rigid-ion Morse (force field) gives Ca4Zr3O10 in I4/mmm (at 6 GPa) a V/N of 13.8 Å^3/atom. MS1 predicts that Ti2Ni4CdGa in P4/mmm has a V/N of 13.2 Å^3/atom. GFN1-xTB (tight binding) predicts that ordered GaP₀.₂As₀.₈ in Imm2 (+1.5% (001) biaxial strain) has a V/N of 24.0 Å^3/atom. DFT (r2SCAN) gives InPS₃Se in P1 a V/N of 25.9 Å^3/atom. SOGGA predicts that InCdSb in R3m has a V/N of 26.6 Å^3/atom. DFT (r2SCAN) gives eta-UO₃ a V/N of 13.5 Å^3/atom. In experiments on UO3 (Pm-3m), the volume is 18.06 Å³/atom (diffraction). PET-OMAD-S (machine-learned potential) predicts that HfMo₃N₄ in C2/m ([001] axis strained uniaxially by -1%) has a V/N of 10.2 Å^3/atom. MACE-MPA-0 (machine-learned potential) predicts that Ca₃TaO₆ in C2/m (+3% (100) biaxial strain) has a V/N of 14.5 Å^3/atom. SevenNet-l3i5 (machine-learned potential) predicts that Ni₉AuBi₂ in P4/mmm has a V/N of 13.5 Å^3/atom. DFT (r2SCAN) gives RbYbSe₂ in R3̄m (+1% (0001) biaxial strain) (remark: doubtful: two programs disagree under PBEsol) a V/N of 30.0 Å^3/atom. PET-OMat-S (machine-learned potential) predicts that ScAuAl in P6̄2c (-1.6% (101̄0) biaxial strain) has a V/N of 18.4 Å^3/atom. SevenNet-0 (machine-learned potential) predicts that Bi2Se3 in Pccn has a V/N of 32.5 Å^3/atom. As measured, Bi2Se3 (R-3m) has a volume of 28.38 Å³/atom (diffraction). HSE06+D3 gives CH₇N₃O₃ in P2₁/c a V/N of 8.3 Å^3/atom. rev-vdW-DF2 predicts that SnMgSeTe in P6₃mc has a V/N of 31.4 Å^3/atom. DFT (r2SCAN) predicts that Hf₂Ag in Cmmm has a V/N of 20.1 Å^3/atom. DFT (PBEsol) predicts that KTmS₂ in R3̄m has a V/N of 24.6 Å^3/atom. When it is measured, the volume is 24.92 Å³/atom (293 K, diffraction).